Within GGA-PBE, Ni₃Fe (No. 139) (+1.5% strain applied along the [110] axis) is found to have a net moment of 1.15 μB/atom. In experiments on unstrained Ni3Fe (Pm-3m), the saturation moment per atom is 1.183 μB (magnetic induction).

C15 ZrFe2 (Fd-3m) (-2.25% uniaxial strain along [110], other dimensions held) was studied in GGA-PBEsol, where its net moment equals 0.95 μB/atom. When ZrFe2 (Fd-3m) is measured, the net moment is 1.15 μB/atom (at 4.2 K, from the saturation magnetisation, on a single crystal).

Within GGA-PBE, YCoCu (No. 74) is found to have a net moment of 0.20 μB/atom.

double perovskite La₂CrFeO₆ (No. 148) was studied in r2SCAN meta-GGA, where its net moment equals 0.20 μB/atom.

VSn₂S₆ (No. 164) (+2% (0001) biaxial strain, out-of-plane dimension fixed) was studied in DFT-LDA, where its net moment equals 0.12 μB/atom.

Within GGA-PBEsol, CrTiNbN3 (P-3m1) is found to have a net moment of 0.35 μB/atom.

Within GGA-PBE, Mg₄RhNi₆P₆ (No. 229) is found to have a net moment of 0.00 μB/atom.

Within PBE+U, Sr₂EuAu₈Sn₃ (No. 58) is found to have a net moment of 0.50 μB/atom.

Within GGA-PBE, VSSe (No. 187) (+1% (0001) biaxial strain) is found to have a net moment of 0.24 μB/atom.

An isolated sheet of VZrS₄ was studied in revPBE, where its net moment equals 0.17 μB/atom.

Within DFT-LDA, MnFeCo3Pd3 (Pmmm) (remark: doubtful) is found to have a net moment of 1.24 μB/atom.

Within GGA-PBE, MnNiP (P-62m) (-3.6% biaxial strain in the (0001) plane, other dimensions held) is found to have a net moment of 0.69 μB/atom.

Within r2SCAN meta-GGA, WTi₂VSe₈ (No. 35) is found to have a net moment of 0.23 μB/atom.

GdB₆ (No. 221) was studied in DFT-LDA, where its net moment equals 1.02 μB/atom.

LiTl₂NiF₆ (No. 225) was studied in r2SCAN meta-GGA, where its net moment equals 0.00 μB/atom.

Within GGA-PBEsol, D03 Fe₃Ni is found to have a net moment of 2.11 μB/atom.

MnCo₂Au (No. 25) was studied in GGA-PBEsol, where its net moment equals 1.74 μB/atom.

Sc₂Ni₂N₃Cl₃ (No. 187) was studied in r2SCAN meta-GGA, where its net moment equals 0.32 μB/atom.

LiVF₃ (No. 148) (+0.5% (0001) biaxial strain) was studied in GGA-PBEsol, where its net moment equals 0.00 μB/atom.

Within r2SCAN+rVV10, VSnTe4 (P3m1) is found to have a net moment of 0.27 μB/atom.

Within PBEsol+U, tetragonal KCrF₃ is found to have a net moment of 0.80 μB/atom.

Fe₃CoPt₈ (No. 10) was studied in DFT-LDA (remark: not the ground state), where its net moment equals 1.09 μB/atom.

perovskite EuTiO₃ (No. 221) was studied in HSE06 hybrid DFT, where its net moment equals 1.40 μB/atom. In experiments on EuTiO3 (I4/mcm), the saturation moment per atom is 1.386 μB (powder, in a saturating field, 1.3 K, saturation magnetisation above 1.4 T).

Within GGA-PBEsol, CoNi₂Cu (No. 12) (+2% (001) biaxial strain) is found to have a net moment of 0.69 μB/atom.